{"compound": "rhombohedral Co3 Ge3 Rh1 Sn3 Te6", "space_group": "#148", "system": "temperature: 300, carriers: electrons, doping: 19", "method": "AMSET, without screening, in r²SCAN with spin-orbit coupling", "n-type carrier mobility at 300 K computed with AMSET [cm²/(V s)]": 43, "S (AMSET, ne = 10¹⁹ cm⁻³, T = 300 K) [μV/K]": -464, "(S²σ)_max (n-type, T = 300 K, AMSET) [μW/(cm K²)]": 42.7}
{"compound": "rhombohedral Ca2 Cu6 Mg2 Zn9", "space_group": "#166", "method": "DFT-r2SCAN", "incompressibility [GPa]": 87}
{"compound": "KSmO2", "space_group": "I41/amd", "method": "r²SCAN+rVV10", "crystal density [g/cc]": 5.64, "energy above the convex hull of competing phases [meV per atom]": 150, "expt.": "KSmO2 (α-NaFeO2 type, R-3m): density = 5.43 g/cm³ (powder, directly measured, not X-ray density)"}
{"compound": "tetragonal Ga1 Rb2 Te4 Tl1", "space_group": "#121", "method": "DFT-r2SCAN", "enthalpy of formation [eV atom⁻¹]": -0.76}
{"compound": "trigonal Co1 Cu1", "space_group": "#164", "method": "DFT-r2SCAN", "remark": "the magnetic order is undecided", "magnetic moment [μ_B/atom]": 0.00}
{"compound": "perovskite lanthanum scandate", "method": "r²SCAN, of the electrons alone, at long wavelengths", "birefringence": 0.040, "refractive index n": 2.152, "expt.": "LaScO3 (Pnma): refractive index = 2.15 (film, ellipsometry at 400 nm)"}
{"compound": "monoclinic Ag1 Au1 Sb2 Te4", "space_group": "#15", "method": "DFT-HSE06", "calculated energy gap [eV]": 0.96}
{"compound": "monoclinic Al2 Ga3 In3 Mg8 N16 Sr4", "space_group": "#6", "method": "DFT-r2SCAN", "shear modulus μ [GPa]": 64, "elastic modulus (E) [GPa]": 163}
{"compound": "hexagonal Mo2 Sc1", "space_group": "#194", "method": "DFT-r2SCAN", "volume [Å3/atom]": 18.1}
{"compound": "hexagonal C3 Mo1 Zr2", "space_group": "#194", "method": "DFT-r2SCAN", "volume [Å3/atom]": 12.2}
{"compound": "cubic Au3 Bi4 Y3", "space_group": "#220", "system": "temperature: 300, bands: hse06, carriers: holes, doping: 19", "method": "r²SCAN's bands fitted to HSE06's (with spin-orbit coupling)", "HSE06 band gap of the underlying bands, including spin–orbit coupling [eV]": 0.52}
{"compound": "orthorhombic Co1 Ga2 Mn1", "space_group": "#62", "system": "double counting: fixed, bands: r2scan, kelvin: 600", "method": "r²SCAN+DMFT at 600 K with a fixed double counting, paramagnetic, with an assumed rate for phonons", "DMFT resistivity at 600 K [uOhm cm]": 212, "S (DMFT, 600 K) [μV/K]": 4}